| Crystal | Symmetry | Case | Method | Remark | Result | measured |
|---|---|---|---|---|---|---|
| AgHg2GaS4 | I-42m | - | DFT-HSE06 | - | m_h* (harmonic average over directions) 0.410 m_0 | - |
| delafossite silver indium oxide | R3̄m | - | DFT-PBEsol | - | average volume per atom 14.6 Å^3/atom | volume 14.63 Å³/atom (diffraction) |
| AuRuNb₆ | Pm3̄ | substitutional Co on the Ru site, 1 in 4 | DFT-HSE06 | - | substitution energy 2.01 eV | - |
| Zr2AgIn | I4/mmm | neutral Ag vacancy, 32-atom cell, from the pure elements | PET-OMat-S (machine-learned potential) | - | E_form 1.58 eV | - |
| Pd₈Nb | I4/mmm | - | DFT-r2SCAN | - | cell length a 8.295 Å; c 3.938 Å; D_calc 11.57 g cm⁻³; mean nearest-neighbor separation 2.726 Å; separation of the closest pair of atoms 2.717 Å | - |
| Al₂Ni₂Sc | P4/nmm | substitutional Lu on the Sc site, 1 in 8 | DFT-r2SCAN | - | mean density of states in a window of roughly ±0.4 eV centred on E_F 0.626 states/eV per atom | - |
| Mo₂Nb₂C₃ | C2/m | substitutional Hf on the Nb site, 1 in 8 | r2SCAN+SOC | doubtful: it includes the strain energy of another functional's geometry | substitution energy -0.95 eV | - |
| (101̄0) Ni₃Mg₂As surface | P6₃/mmc | 4.3 Å film | DFT-PBEsol | - | mean density of states in a window of roughly ±0.2 eV centred on E_F 0.804 states/eV per atom | - |
| (1 0 0) Ni₂CoMo₃Si₃ surface | Imm2 | 7.4 Å film | r2SCAN+rVV10 | - | E_vac − E_F 4.89 eV | - |
| Pt₂Fe | - | film, in (101̄0) orientation,, about 13 Å thick | DFT-PBEsol | - | E_vac − E_F 5.21 eV | - |
| (1 0 0) CdMg₂Se₂Te surface | Cmc2₁ | 6.5 Å film | DFT-PBEsol | - | valence band maximum below the vacuum level 5.81 eV | - |
| PdRb₂P₂ | Cmcm | neutral P antisite on the Pd site, 30-atom cell | DFT-HSE06 | - | calculated largest eigenvalue gap in the neighborhood of the Fermi level 0.722 eV; calculated ε(lowest unoccupied) − ε(highest occupied) 0.604 eV; total spin magnetic moment of the cell 1 μB; largest atomic spin magnetic moment 0.222 μB | - |
| In₄AuIrSr₂ | Amm2 | - | HISS | - | mean density of states in a window of roughly ±0.2 eV centred on E_F 0.402 states/eV per atom | - |
| Al₃ZnSr₂ | Cm | substitutional Ba on the Sr site (site 2 of 2), 1 in 8 | N12 | - | mean density of states in a window of roughly ±0.4 eV centred on E_F 0.471 states/eV per atom | - |
| ordered Mg₁.₅Cd₀.₅SnO₄ | C2/m | substitutional Nb on the Sn site, 1 in 4 | DFT-r2SCAN | doubtful: differences from other cells or methods may come from unequal k-meshes, smearings or other settings | largest atomic spin magnetic moment 0.528 μB | - |
| ZrSr₅BaO₈ | Immm | - | rigid-ion Morse (force field) | - | average volume per atom 18.3 Å^3/atom | - |